According to PBE, Ca-site Ta in tetragonal CaN2 (space group #139) (1 in 8) has a density of states N(E) averaged over approximately E_F ± 0.4 eV of 0.444 states/eV per atom.

According to PBE+D3(BJ), a neutral Al interstitial in Al4Se3S (space group P3m1) (32-atom cell, from the pure elements) has a formation enthalpy of 1.99 eV.

At the HSE06 level, Br-site S in a sheet of LiO4Br (1 in 4) shows an ionization potential of 9.39 eV.

At the r²SCAN level, Ti-site Sn in tetragonal ordered Hf0.5Ti0.5N (space group #123) (1 in 8) shows an a of 3.131 Å, a unit cell dimension c of 4.423 Å, a mean dopant-site bond length (CN = 6) of 2.205 Å and a change in cell volume per atom of 1.939 %.

According to rVV10, trigonal Mo3WSe4Te4 (space group #156) has an a of 3.472 Å and a unit cell dimension c of 27.41 Å.

At the PBE level, a neutral N interstitial in orthorhombic ordered Zr1.5Ti0.5N (space group #38) (24-atom cell) shows a density of states N(E) averaged over approximately E_F ± 0.4 eV of 0.511 states/eV per atom.

At the HSE06 level, the (100) surface of In2AlP2As (space group Imm2) (8.3 Å film) (remark: doubtful: the k-points may have missed a band edge, or a crossing of bands) shows an electron affinity (EA) of 3.56 eV.

According to PBEsol, a neutral O vacancy defect (next to 2 Ge and 1 Si) in tetragonal ordered Ge0.5Si0.5O2 (space group #113) (24-atom cell) has an average displacement of first-nearest-neighbor atoms away from the defect site of -0.174 Å and a largest displacement of a host atom of 0.612 Å.

According to SevenNet-0 (machine-learned potential), tetragonal InScYN3 (space group #107) has a G_H of 87.92 GPa, a Young's modulus (Voigt–Reuss–Hill average) of 223.6 GPa, a stiffness matrix element C11 of 285.0 GPa, a stiffness matrix element C12 of 91.76 GPa, a stiffness matrix element C13 of 111.4 GPa and a stiffness matrix element C33 of 270.7 GPa.

At the PET-OMat-S (machine-learned potential) level, the (111) face of cubic PtAg3 (space group #221) (4.6 Å film) shows a surface energy γ of 0.94 J/m2.

At the vdW-DF level, orthorhombic Co3Mn (space group #47) shows a density of states N(E) averaged over approximately E_F ± 0.2 eV of 1.602 states/eV per atom, a ⟨v_F⟩ of 1.972 10⁵ m/s, a DOS spin polarization near E_F of 4.52 % and a max. atomic spin moment m_s of 1.425 μ_B. Experiment gives Co0.75Mn0.25 (alloy, Fm-3m) an ordered moment of 0.6 μB (for Co, average moment).

At the PBE level, the (100) face of orthorhombic MoNb (space group #65) (8.1 Å film) shows a ⟨d_NN⟩ of 2.682 Å, a slab thickness between the outermost nuclei of 6.338 Å and a closest atom–atom distance of 2.619 Å.

At the revTPSS level, a neutral Te antisite on the S site (site 3 of 3) in trigonal VMoS3Te (space group #156) (24-atom cell, from the pure elements) (remark: doubtful: it includes the strain energy of another functional's geometry) shows a formation enthalpy of 0.92 eV.

According to PBEsol, Al-site Si (site 3 of 4) in monoclinic Al7Cu (space group #12) (under -3.6% of biaxial strain in the (001) plane ({111} on the underlying cubic axes), 3.57% Si) has an a of 9.348 Å, a lattice parameter b of 5.420 Å, a unit cell dimension c of 4.920 Å, a mean dopant-site bond length (CN = 12) of 2.743 Å and a change in cell volume per atom of -0.387 %.

According to PBEsol, the (100) face of ZrGa2-type Al2Ti (5.9 Å film) has a density of states N(E) averaged over approximately E_F ± 0.2 eV of 0.706 states/eV per atom.

At the PBE+D3(BJ) level, a two-dimensional (2D) nanosheet of monoclinic SnHfS2Se2 (space group #10) (1 layer) shows a ⟨d_NN⟩ of 2.608 Å, a vertical distance between the top and bottom atoms of 3.285 Å, an a of 3.683 Å and a lattice parameter b of 6.473 Å.

At the MACE-MPA-0 (machine-learned potential) level, the (11-20) face of trigonal W2Ti (space group #164) (4.4 Å film) shows a surface energy γ of 2.61 J/m2.

At the vdW-DF-cx level, the (001) face of monoclinic VHfO4 (space group #4) (14.9 Å film) (remark: doubtful: it includes the strain energy of another functional's geometry) shows a surface energy γ of 2.76 J/m2.

At the optB88-vdW level, Si-site Ga in 2H-SiC (under -0.75% of biaxial strain in the (0001) plane, 1 in 18) (remark: doubtful: it includes the strain energy of another functional's geometry) shows an energy of substitution of 2.54 eV.

According to PBEsol, the (100) face of D022-Ga3Ti (space group #139) (7.5 Å film) has a WF of 4.43 eV.

According to PBEsol, orthorhombic ZrSn2GeSi4O16 (space group #69) has a hole effective mass (harmonic mean over directions) of 1.618 m_e.

According to PBEsol, IrRu (space group C2/m) has a mean interatomic distance between ruthenium and its 12 nearest neighbouring atoms of 2.685 Å and a mean interatomic distance between iridium and its 12 nearest neighbouring atoms of 2.687 Å.

At the WC level, the (110) face of L10 ZnNi (7.7 Å film) (remark: doubtful: it includes the strain energy of another functional's geometry) shows a surface energy γ of 1.92 J/m2.

At the MACE-MPA-0+D3(BJ) (machine-learned potential) level, Ag2ZnSiSO3 (space group Pc) (remark: doubtful: the cell and its end members may not have kept one structure) shows a mixing energy relative to Ag2ZnSiO4 and Ag2ZnSiS4 in the Pc structure of -2.257 meV atom⁻¹.

According to r²SCAN, Lu2AlGaO6 (space group R3) has an electron band mass of 0.40 m_e.

According to PBE+D3(BJ), a two-dimensional (2D) nanosheet of monoclinic ordered SnSe1.25S0.75 (space group #8) (1 layer) has a ⟨d_NN⟩ of 2.646 Å, a vertical distance between the top and bottom atoms of 3.248 Å, an a of 7.537 Å and a lattice parameter b of 13.04 Å.

At the PBEsol+D3(BJ) level, the (11-20) surface of AgTlSe2 (space group R3m) (4.3 Å film) shows a calculated electronic band gap of 1.03 eV. In experiments on bulk AgTlSe2 (phase not stated), the band gap is 0.7 eV.

According to PBE, a neutral O vacancy defect (site 3 of 3) in orthorhombic ordered Zr0.25Ti0.75O2 (space group #21) (36-atom cell, from the pure elements) has a formation enthalpy of 4.53 eV.

At the PBE+D3(BJ) level, a sheet of MoSSe (space group P63mc) (1 layer) (remark: doubtful) shows an ionization potential of 5.24 eV.

At the TPSS level, the (001) face of orthorhombic ZrSrO3 (space group #62) (8.6 Å film) shows an electron affinity (EA) of 2.04 eV.

According to r²SCAN, orthorhombic TaHfSi (space group #69) has a density of states N(E) averaged over approximately E_F ± 0.4 eV of 0.493 states/eV per atom.

At the CHGNet 0.3.0 (machine-learned potential) level, the (001) face of epsilon-FeSi-type NiSi (4.5 Å film) shows a surface energy γ of 0.71 J/m2.